Simulation summary

[HSE06] calcium silver sulfide CaAg2S2 (P-3m1, trigonal): calculated energy gap = 1.97 eV
[LDA] H (P63/mmc), at 2 GPa: frequency of the lowest Γ-point optical mode (negative values denote imaginary frequencies) = -229.8 cm⁻¹
[HSE06] calcium ferrate(IV) (Pm-3m, cubic), at the lattice parameters of BaFeO3 (remark: without LO-TO splitting): highest Γ-point phonon frequency = 459 cm⁻¹
[PBEsol] InSbO3 (R3m, rhombohedral), at p = 1.5 GPa: frequency of the lowest Γ-point optical mode (negative values denote imaginary frequencies) = 126.4 cm⁻¹, mean high-frequency relative permittivity = 4.572, directionally averaged long-wavelength refractive index = 2.138, ne − no = -0.084
[r²SCAN] BeCd3S2Se2 (R3m): calculated energy gap = 1.35 eV
[LDA] Sc-Co-Ir-Sn compound Sc3CoIrSn (I4/mmm, tetragonal) (remark: doubtful: it includes the strain energy of another functional's geometry): ΔEf = -0.72 eV atom⁻¹
[mBEEF] ordered BeSe0.25Te0.75 (P-4m2, tetragonal): ΔEf = -0.56 eV atom⁻¹
[PET-OMat-S (machine-learned potential)] Nb-Co-Ga compound NbCo4Ga (F-43m, cubic) (remark: without LO-TO splitting): highest Γ-point phonon frequency = 386 cm⁻¹
[PBEsol+D3] Mg-Ga compound Mg2Ga (P63/mmc, hexagonal): mean atomic volume = 19.5 Å^3/atom [experiment: Mg2Ga (P-62c): volume = 20.15 Å³/atom (diffraction)]
[r2SCAN+D3(BJ)] beryllium selenide (P-3m1, trigonal), at the lattice parameters of BeS: calculated energy gap = 2.94 eV [experiment: unstrained BeSe (adamantine, F-43m): band gap = 4.3 eV (300 K)]
[PBEsol] Bi3GaP4 (Pm): mean atomic volume = 27.4 Å^3/atom
[PBEsol] Ba2SrCl6 (P-62m), +4.5% shear strain between [1-100] and [0001]: energy difference ΔE with respect to the unstrained lattice = 3.407 meV per atom, shear stress component = 0.909 GPa